At the HSE06 level, Pb replacing Zn in CZTS (I-4) (1 in 4) shows a ΔE_sub of 2.02 eV.

According to HSE06, the (010) surface of Zr6C2O (Pnnm) (5.6 Å film) (remark: doubtful: it includes the strain energy of another functional's geometry) has a surface energy γ of 2.30 J/m2.

According to PBEsol, manganese iron germanide (MnFe2Ge) (F-43m) has an enthalpy of formation of -0.11 eV atom⁻¹.

According to PBEsol, the Zr-Ni-Cu-Al compound Zr3NiCu2Al3 (P-62m) has a DOS within ~0.2 eV of EF of 0.524 states/eV per atom, a Hill shear modulus of 76.86 GPa, a polycrystalline Young's modulus (Hill) of 194.4 GPa, an elastic modulus C11 of 223.5 GPa, an elastic modulus C12 of 85.10 GPa and an elastic modulus C13 of 106.6 GPa.

At the r2SCAN+SOC level, Li replacing Au in Ti4AuC2As (P-6m2) (1 in 4) shows a DOS within ~0.4 eV of EF of 0.622 states/eV per atom.

According to mBEEF, a neutral missing Al atom (site 3 of 4) in indium gallium aluminum nitride (InGa2Al4N7) (R3m) (42-atom cell) (remark: doubtful: the moment doesn't fit the electron count, so bands are partly filled on this k-mesh) has a total magnetic moment per cell of 2.818 μ_B and a largest single-site spin moment (m_max) of 0.505 μ_B.

At the r2SCAN+rVV10 level, the (100) facet of titanium monotelluride (Pnma) (10.1 Å film) (remark: doubtful: it includes the strain energy of another functional's geometry) shows a surface energy γ of 1.63 J/m2.

At the PBEsol level, the (11-20) facet of calcium gold arsenide (CaAuAs) (P6_3mc) (4.4 Å film) shows a valence band maximum below the vacuum level of 4.12 eV.

At the PBEsol level, Ti2TaNbRu2Al10 (I4/mmm) shows an enthalpy of formation of -0.31 eV atom⁻¹.

According to rev-vdW-DF2, NbW3Se6Te2 (P3m1) has a DOS within ~0.4 eV of EF of 0.260 states/eV per atom.

At the r²SCAN level, Zn replacing Co in Mg-Fe-Co compound Mg2FeCo3 (R-3m) (1 in 12) shows a DOS within ~0.4 eV of EF of 0.645 states/eV per atom, a spin polarisation in the vicinity of the Fermi level of -47.94 % and a largest single-site spin moment (m_max) of 2.710 μ_B.

At the BLYP level, the (10-10) facet of lanthanum iridium tin germanide (La3IrSn3Ge2) (P-62m) (13.2 Å film) (remark: doubtful: the cells may differ in a second way, such as a distortion that only some of them made, so their differences needn't come from the stated change) shows a DOS within ~0.2 eV of EF of 0.448 states/eV per atom.

According to SevenNet-l3i5 (machine-learned potential), ordered Ta0.5Nb0.5W3 (Imm2) has a volume of 16.5 A^3/atom.

At the PBEsol level, Nb replacing Zr (site 1 of 2) in hafnium zirconium titanium nitride (HfZr2TiN4) (P4mm) (1 in 8) shows a DOS within ~0.4 eV of EF of 0.359 states/eV per atom.

According to PBEsol, a neutral Cr antisite on the Ti site in ordered Hf0.5Ti0.5Cr2 (F-43m) (24-atom cell, from the pure elements) has a formation energy of 1.26 eV.

According to HSE06, Hg replacing In in Pd-Zn-In compound Pd2ZnIn (P4/mmm) (1 in 8) has a ΔE_sub of 0.55 eV.

At the SevenNet-l3i5 (machine-learned potential) level, CaLaAsSe (R3m) shows a volume of 28.4 A^3/atom.

At the r²SCAN level, HgAlSCl (P3m1) (remark: doubtful: it relaxed to a cell whose proportions differ from the given one's by over 8%) shows an enthalpy of formation of -1.08 eV atom⁻¹.

According to PBEsol, the (100) surface of ScGeSe (P4/nmm) (9.2 Å film) has a vacuum work function of 4.26 eV.

According to rVV10, a neutral missing S atom (site 2 of 3) in Ta2W2S3Se5 (P3m1) (36-atom cell) has a DOS within ~0.4 eV of EF of 0.396 states/eV per atom.

According to r2SCAN+rVV10, PbTiO3 (C2/m) has a volume of 13.7 A^3/atom. Experiment gives PbTiO3 (P4mm) a volume of 12.67 Å³/atom (158 K, diffraction).

At the HSE06 level, Ir replacing Pd in cesium palladium antimonide (Cs2PdSb2) (C2/c) (1 in 6) shows a theoretical maximum gap around the Fermi energy of 1.039 eV, a theoretical HOMO-LUMO gap of 1.039 eV, a total magnetic moment per cell of 1 μ_B and a largest single-site spin moment (m_max) of 0.695 μ_B.

According to HSE06, Li replacing Ru in L12 NbRu3 (1 in 24) has a DOS within ~0.4 eV of EF of 0.800 states/eV per atom.

According to PET-OMat-S (machine-learned potential), a neutral Te vacancy (site 1 of 3) in Sc5SbTe5 (P-1) (33-atom cell, from the pure elements) has a formation energy of 2.97 eV.